Calculated properties

* Zr6Ti4Al3Sb3 in P-62m: r²SCAN formation energy -0.64 eV per atom
* ilmenite-type TiZnO3 in R-3, No. 148: r2SCAN+rVV10 formation energy -2.71 eV per atom; vs observed: formation enthalpy -309.1 kcal/mol (298 K)
* alpha-Al: r²SCAN formation energy 0.00 eV per atom
* orthorhombic AlCa3As3 in Pnma, No. 62: r2SCAN+rVV10 formation energy -1.27 eV per atom
* orthorhombic perovskite HfSrO3 in Pnma, No. 62: r²SCAN formation energy -3.65 eV per atom; vs observed: formation enthalpy -1784 kJ/mol, or -3.697 eV/atom (298 K, Kubaschewski's thermochemical tables)
* trigonal TiZnN2 in P3m1, No. 156: r²SCAN formation energy -1.02 eV per atom
* zircon VGdO4: r²SCAN formation energy -3.25 eV per atom
* Y6Al2N in Fm-3m: r²SCAN formation energy -0.62 eV per atom
* cubic In4SbAs3 in P-43m, No. 215: r2SCAN+rVV10 formation energy -0.30 eV per atom
* orthorhombic ThGdKTe6 in Amm2, No. 38: r²SCAN formation energy -1.23 eV per atom
* rhombohedral NaOCN in R3m, No. 160: r²SCAN formation energy -1.04 eV per atom; vs observed: formation enthalpy -405 kJ/mol (298.15 K, critically evaluated thermochemical data)
* CsCl-type RhY: r²SCAN formation energy -0.87 eV per atom; vs observed: formation enthalpy -152 kJ/mol